SCAN predicts that Ga2Sb (space group P63/mmc) (-1.2% uniaxial strain along [0001]) (remark: doubtful) has a near-Fermi-level density of states (DOS, window half-width ≈ 0.2 eV) of 0.407 states/eV per atom and a strain energy per atom of 0.482 meV per atom.
DFT-PBEsol gives tetragonal Ti-Pt compound TiPt$_3$ (space group I4/mmm, no. 139) a near-Fermi-level density of states (DOS, window half-width ≈ 0.2 eV) of 0.608 states/eV per atom and a mean Fermi velocity ⟨v$_F$⟩ of 3.429 10⁵ m/s.
DFT-HSE06 predicts that tetragonal cobalt tantalum silicide (Co$_2$TaSi$_3$) (space group P$\bar{4}$m2, no. 115) has a near-Fermi-level density of states (DOS, window half-width ≈ 0.2 eV) of 0.270 states/eV per atom, a G$_H$ of 89.52 GPa, a VRH Young's modulus of 234.1 GPa, a C$_{11}$ of 302.8 GPa, a C$_{12}$ of 167.3 GPa and a C$_{13}$ of 136.1 GPa.
DFT-r2SCAN gives trigonal Ga$_2$Al$_2$N$_3$P (space group P3m1, no. 156) a near-Fermi-level density of states (DOS, window half-width ≈ 0.2 eV) of 0.038 states/eV per atom.
mBEEF gives hexagonal Ti-Pt-Co-Al compound Ti$_3$Pt$_2$CoAl$_3$ (space group P$\bar{6}$2m, no. 189) a near-Fermi-level density of states (DOS, window half-width ≈ 0.2 eV) of 0.420 states/eV per atom.
HSE12 predicts that tetragonal Mg-Sc-Cu compound Mg$_2$ScCu$_3$ (space group P4/mmm, no. 123) has a near-Fermi-level density of states (DOS, window half-width ≈ 0.2 eV) of 0.297 states/eV per atom.
LDA+U gives rutile tantalum dioxide (space group P4$_2$/mnm, no. 136) a near-Fermi-level density of states (DOS, window half-width ≈ 0.2 eV) of 0.414 states/eV per atom.
r²SCAN-L gives tetragonal Mo-Ir-Rh compound Mo$_2$IrRh (space group P4/mmm, no. 123) a near-Fermi-level density of states (DOS, window half-width ≈ 0.2 eV) of 0.551 states/eV per atom and a mean Fermi velocity ⟨v$_F$⟩ of 6.653 10⁵ m/s.
DFT (LDA) predicts that tetragonal La$_2$PdZnAs$_2$O$_2$ (space group P$\bar{4}$m2, no. 115) (+0.8% uniaxial strain along [100]) has a near-Fermi-level density of states (DOS, window half-width ≈ 0.2 eV) of 0.454 states/eV per atom.
In experiments on FeAu3 (alloy, Fm-3m), the ordered moment is 3 μB (for Fe, SQUID magnetometry). r²SCAN-L gives orthorhombic Fe-Au compound FeAu$_3$ (space group Pmmn, no. 59) a near-Fermi-level density of states (DOS, window half-width ≈ 0.2 eV) of 0.641 states/eV per atom, a spin polarisation near the Fermi level of -53.30 % and a max. atomic spin moment m$_s$ of 3.125 Bohr magnetons.
DFT-HSE06 predicts that trigonal aluminum carbide (Al$_2$C) (space group P$\bar{3}$m1, no. 164) has a near-Fermi-level density of states (DOS, window half-width ≈ 0.2 eV) of 0.106 states/eV per atom.
HSEsol gives hexagonal titanium (space group P6/mmm, no. 191) (+1.5% uniaxial strain along [0001]) a near-Fermi-level density of states (DOS, window half-width ≈ 0.2 eV) of 0.490 states/eV per atom, a mean Fermi velocity ⟨v$_F$⟩ of 2.369 10⁵ m/s, a strain energy per atom of 3.698 meV per atom and a σ (uniaxial, tension positive) of 4.271 GPa.
SCAN+rVV10 gives trigonal zirconium tantalum aluminum carbide (ZrTaAlC) (space group P$\bar{3}$m1, no. 164) a near-Fermi-level density of states (DOS, window half-width ≈ 0.2 eV) of 0.316 states/eV per atom and a total energy with respect to the P63mc structure of 44.42 meV per atom.
DFT-HSE06 gives tetragonal lanthanum ruthenium indium boride (LaRu$_2$In$_2$B) (space group P4/mmm, no. 123) a near-Fermi-level density of states (DOS, window half-width ≈ 0.2 eV) of 0.268 states/eV per atom, a G$_H$ of 90.01 GPa, a VRH Young's modulus of 220.5 GPa, a C$_{11}$ of 299.6 GPa, a C$_{12}$ of 72.58 GPa and a C$_{13}$ of 65.41 GPa.
DFT-PBEsol predicts that Sr3Ga2As4 (space group C2/m) (on the lattice of Sr3In2As4) has a near-Fermi-level density of states (DOS, window half-width ≈ 0.2 eV) of 0.086 states/eV per atom.
DFT (LDA) predicts that SrAuAs (space group P-6m2) has a near-Fermi-level density of states (DOS, window half-width ≈ 0.2 eV) of 0.242 states/eV per atom and a mean Fermi velocity ⟨v$_F$⟩ of 3.750 10⁵ m/s.